First-principles data

- ZnNi (space group Pm-3m), fixed AgZn cell: PBEsol density of states within about 0.2 eV of the Fermi level 0.718 states/eV per atom, mean Fermi velocity 3.913 10⁵ m/s, largest spin moment on one atom 0.003 μB
- MoRu (space group P-6m2), +0.8% biaxial strain in the (0001) plane: PBE density of states within about 0.2 eV of the Fermi level 0.991 states/eV per atom, mean Fermi velocity 4.661 10⁵ m/s, mean in-plane stress, positive in tension 4.156 GPa
- ZnLiH2 (space group P4/mmm), fixed AgZnH2 cell: PBEsol density of states within about 0.2 eV of the Fermi level 0.198 states/eV per atom, mean Fermi velocity 8.909 10⁵ m/s
- D022 GaMn3, +3% uniaxial strain parallel to [100]: revPBE density of states within about 0.2 eV of the Fermi level 0.775 states/eV per atom, mean Fermi velocity 2.967 10⁵ m/s, spin polarisation near the Fermi level -48.62 %, largest spin moment on one atom 2.643 μB [lab value: unstrained GaMn3 (I4/mmm): ordered moment = 2 μB (powder, for Mn, neutron diffraction)]
- WP2 (space group Cmc21), +1.2% shear strain between [010] and [001]: PBEsol density of states within about 0.2 eV of the Fermi level 0.181 states/eV per atom, energy relative to the unstrained cell 1.066 meV/atom, shear stress 1.962 GPa
- ZnCuO2 (space group P-4m2), (001) in-plane biaxial strain of +3%: PBEsol+D3(BJ) density of states within about 0.2 eV of the Fermi level 0.599 states/eV per atom
- β-MnO2: PBEsol density of states within about 0.2 eV of the Fermi level 0.245 states/eV per atom, largest spin moment on one atom 2.422 μB [lab value: ordered moment = 2.34 μB (rutile, for Mn, neutron scattering)]
- Ti2HgN2 (space group P4mm), at 10 GPa: PW91 density of states within about 0.2 eV of the Fermi level 0.408 states/eV per atom
- SnZr4Hf3 (space group Pmm2), +4.5% uniaxial strain parallel to [001]: RPBE density of states within about 0.2 eV of the Fermi level 0.994 states/eV per atom
- RhTi (space group Pm-3m), fixed FeRh cell: AM05 density of states within about 0.2 eV of the Fermi level 1.232 states/eV per atom, mean Fermi velocity 3.815 10⁵ m/s
- PtCo2Nb (space group P4/mmm): PBEsol density of states within about 0.2 eV of the Fermi level 0.542 states/eV per atom, mean Fermi velocity 3.058 10⁵ m/s, spin polarisation near the Fermi level -33.90 %, largest spin moment on one atom 0.450 μB
- VZr2CN2 (space group P3m1): r2SCAN+rVV10 density of states within about 0.2 eV of the Fermi level 0.395 states/eV per atom
- Si7C (space group P-43m): PBE density of states within about 0.2 eV of the Fermi level 0.049 states/eV per atom
- NbTa5N3 (space group Cm), (001) in-plane biaxial strain of -1%: r2SCAN density of states within about 0.2 eV of the Fermi level 0.334 states/eV per atom, energy relative to the unstrained cell 3.807 meV/atom, mean in-plane stress, positive in tension -4.706 GPa
- rock-salt TaC (space group Fm-3m): vdW-DF-cx density of states within about 0.2 eV of the Fermi level 0.312 states/eV per atom, mean Fermi velocity 9.646 10⁵ m/s
- Ni3PtGe4 (space group Pm): AM05 density of states within about 0.2 eV of the Fermi level 0.311 states/eV per atom
- SnPdAg2 (space group Pm), (001) in-plane biaxial strain of -1%: PBEsol density of states within about 0.2 eV of the Fermi level 0.389 states/eV per atom
- TaNbCN (space group P3m1), -3.6% biaxial strain in the (10-10) plane, other dimensions held: PBEsol density of states within about 0.2 eV of the Fermi level 0.578 states/eV per atom, mean Fermi velocity 4.099 10⁵ m/s, energy relative to the unstrained cell 62.38 meV/atom, mean in-plane stress, positive in tension -22.19 GPa
- RuNiSi4 (space group P4/mmm): PBE density of states within about 0.2 eV of the Fermi level 0.355 states/eV per atom
- NbSe2, nanosheet: PBEsol density of states within about 0.2 eV of the Fermi level 0.885 states/eV per atom
- Al2PtTa (space group I4/mmm): PBEsol density of states within about 0.2 eV of the Fermi level 0.564 states/eV per atom, mean Fermi velocity 3.609 10⁵ m/s
- SnTaTe4, nanosheet, ε_biax = +3% in plane: PBE density of states within about 0.2 eV of the Fermi level 0.352 states/eV per atom, energy relative to the unstrained cell 14.62 meV/atom, mean in-plane stress, positive in tension 1.436 N/m
- Co6MoNb (space group P-6m2): LDA density of states within about 0.2 eV of the Fermi level 0.983 states/eV per atom, largest spin moment on one atom 0.000 μB
- PtCo3GeSi3 (space group Pm): PBEsol (remark: doubtful) density of states within about 0.2 eV of the Fermi level 0.333 states/eV per atom